DFT results

TiNbAlC [P-3m1]
functional: optB88-vdW
volume: 14 Å³/atom

Ba<sub>3</sub>HfO<sub>9</sub>Sn<sub>2</sub> [P-3m1]
functional: r2SCAN meta-GGA
volume: 14 Å³/atom

K2NaSbO4 [I-4]
functional: r2SCAN meta-GGA
volume: 18 Å³/atom

vacancy-ordered double perovskite Br<sub>6</sub>Cs<sub>2</sub>Zr
functional: rVV10
volume: 35 Å³/atom

Li<sub>2</sub>O<sub>4</sub>Rb<sub>2</sub>Sn [C2/m]
functional: TM
volume: 14 Å³/atom

Hf2CoN [Cmcm]
functional: TM
volume: 14 Å³/atom

AlNiPdTi [F-43m]
functional: MACE-MPA-0 (machine-learned potential)
volume: 14 Å³/atom

Ba4N2HCl [R-3m]
functional: vdW-DF3-opt2
volume: 26 Å³/atom

Ge<sub>9</sub>Sn [I-4m2]
functional: vdW-DF-cx
volume: 25 Å³/atom

CdS<sub>4</sub>Se<sub>2</sub>Zn<sub>5</sub> [P3m1]
functional: r2SCAN meta-GGA
volume: 21 Å³/atom

C<sub>3</sub>NSc<sub>5</sub> [P6<sub>3</sub>mc]
functional: PET-MAD-S 1.6 (machine-learned potential)
volume: 16 Å³/atom

HgMgTe<sub>4</sub>Zn<sub>2</sub> [I-4]
functional: r2SCAN+SOC
volume: 31 Å³/atom

BaGeS<sub>2</sub> [Pm]
functional: PBEsol+D3
volume: 25 Å³/atom

Ge<sub>2</sub>Mo<sub>3</sub>SiTi<sub>3</sub> [P-62m], uniaxial strain ε = +2% along [0001]
functional: LAK
volume: 16 Å³/atom

PtS<sub>2</sub>Se<sub>2</sub>Sn [Imm2]
functional: PET-OMat-S (machine-learned potential)
volume: 25 Å³/atom

Cd3STe2 [P-3m1]
functional: MS-B86bl
volume: 25 Å³/atom

B3 MgSe, ε<sub>biax</sub> = +0.8% in the (001) plane
functional: r2SCAN meta-GGA
volume: 26 Å³/atom

Cl<sub>3</sub>HRb<sub>4</sub> [Cmmm], 6 GPa
functional: r2SCAN meta-GGA
volume: 27 Å³/atom

Al<sub>2</sub>CdCl<sub>8</sub>Zn [P1]
functional: DFT-LDA
volume: 22 Å³/atom

CdMgP<sub>4</sub>Pb<sub>2</sub> [I-4]
functional: BEEF-vdW
volume: 28 Å³/atom

4H-CSi
functional: N12
volume: 10 Å³/atom
measured: CSi (27-layer polytype, R3m): volume = 10.34 Å³/atom (diffraction)

Ni2CuIn [P4/mmm]
functional: r2SCAN meta-GGA
volume: 13 Å³/atom

Mn<sub>3</sub>NbRu<sub>3</sub>Ta<sub>2</sub>Ti<sub>3</sub> [Cmm2]
functional: DFT (PBEsol)
volume: 14 Å³/atom

CsH<sub>2</sub>I<sub>4</sub>Rb [I422]
functional: DFT (PBEsol)
volume: 39 Å³/atom